Calculations on NO2Cl (space group Cmc21) with r2SCAN+D4 yield a calculated density of 1.90 g/cc and a formation energy with respect to competing phases of 31 meV per atom.
With r2SCAN+U, we obtain for U2TiO6 (space group C2/c) a calculated density of 8.97 g/cc and a formation energy with respect to competing phases of 15 meV per atom.
With r2SCAN, we obtain for FeIr3 (space group Pmm2) a r2SCAN saturation magnetization μ_0M_s of 0.00 T.
With r2SCAN+U+rVV10, we obtain for WBr2Cl2 (space group Cmmm) a maximum atomic magnetic moment μ_max of 1.24 Bohr magnetons, a saturation magnetic polarisation J_s of 0.00 T and an energy of the lowest non-ferromagnetic order relative to the ferromagnetic state of -26 meV per magnetic atom.
Calculations on BaAg2C4 (space group P6/mmm) with r2SCAN+rVV10 yield a formation energy from the elements of 0.50 eV atom⁻¹.
As measured, SrAg2Ge2 (I4/mmm) has a volume of 21.49 Å³/atom (diffraction). With r2SCAN, we obtain for SrAg2Ge2 (space group I4/mmm) a cell volume per atom of 21.5 Å³ per atom.
Calculations on ZnMnI4 (space group P-42c) with r2SCAN+U+rVV10 yield a cell volume per atom of 37.4 Å³ per atom.
Calculations on SrCdPb (space group Pnma) with r2SCAN yield a formation energy from the elements of -0.56 eV atom⁻¹.